laitakarite (Bi4Se3) (R-3m): calculated and measured properties

Lattice constant c
- calculated, rev-vdW-DF2: 40.19 Å
- calculated, r²SCAN+rVV10: 40.59 Å
- calculated, PBE+D3(BJ): 39.43 Å
- calculated, r²SCAN+D3(BJ): 40.67 Å
- calculated, DFT (r2SCAN): 41.94 Å
- experiment: 39.97 Å (laitakarite type)
- experiment: 39.9 Å (single crystal)

Volume
- calculated, r²SCAN+D3(BJ)-ATM: 30.83 Å³/atom
- calculated, r²SCAN+rVV10: 30.65 Å³/atom
- calculated, optB88-vdW: 32.12 Å³/atom
- calculated, vdW-DF3-opt2: 30.46 Å³/atom
- calculated, vdW-DF3-opt1: 29.98 Å³/atom
- calculated, PET-MAD-S 1.6+D3(BJ) (machine-learned potential): 30.83 Å³/atom
- calculated, optB86b-vdW: 30.52 Å³/atom
- calculated, GFN1-xTB (tight binding): 27.46 Å³/atom
- calculated, rev-vdW-DF2: 30.68 Å³/atom
- calculated, DFT-LDA: 29.05 Å³/atom
- calculated, PET-OMAD-S (machine-learned potential): 29.55 Å³/atom
- calculated, DFT (PBEsol): 29.61 Å³/atom
- calculated, DFT (PBE): 31.84 Å³/atom
- calculated, DFT (r2SCAN): 31.71 Å³/atom
- experiment: 30.08 Å³/atom (diffraction)

Lattice constant a
- calculated, r²SCAN+rVV10: 4.275 Å
- calculated, r²SCAN+D3(BJ): 4.271 Å
- calculated, rev-vdW-DF2: 4.302 Å
- calculated, DFT (r2SCAN): 4.281 Å
- calculated, PBE+D3(BJ): 4.276 Å
- experiment: 4.27 Å (laitakarite type)